First-principles data

Crystal	Symmetry	System	Theory	Remark	Result	experiment
ZrNb<sub>5</sub>	No. 10	+0.75% uniaxial strain along [010]	MACE-MPA-0 (machine-learned potential)	-	volume per atom 19.0 Å³ per atom	-
Ge<sub>4</sub>Sb<sub>3</sub>Br<sub>3</sub>	No. 11	-	DFT-r2SCAN	doubtful: it includes the strain energy of another functional's geometry	formation energy from the elements -0.07 eV atom⁻¹	-
Cd<sub>3</sub>STe<sub>2</sub>	No. 139	-	MACE-MPA-0 (machine-learned potential)	-	formation energy from the elements -0.34 eV atom⁻¹	-
B1 vanadium carbide	-	-	PET-OMAD-S (machine-learned potential)	-	longitudinal sound speed in the polycrystalline material 9.306 km s⁻¹; isotropic aggregate V<sub>S</sub> 5.431 km s⁻¹; elastic-constant Debye temperature T<sub>D</sub> 871.2 K	-
Ni<sub>2</sub>In<sub>3</sub>	No. 164	-	DFT-r2SCAN	-	electronic DOS in a window of about ±0.2 eV centered on the Fermi energy 0.320 states/eV per atom	-
NaAuBr<sub>2</sub>	No. 166	-	HSE06@PBE	-	calculated band gap 1.87 eV	-
ScGe<sub>2</sub>SbS<sub>5</sub>	-	2D sheet, +2% biaxial strain in its plane	DFT-PBE	doubtful	valence band maximum below the vacuum level 6.54 eV	-
manganese telluride (MnTe)	No. 63	-	MACE-MPA-0 (machine-learned potential)	doubtful: it relaxed to a cell whose proportions differ from the given one's by over 8%	volume per atom 23.9 Å³ per atom	MnTe (P63/mmc): volume 26.62 Å³/atom (diffraction)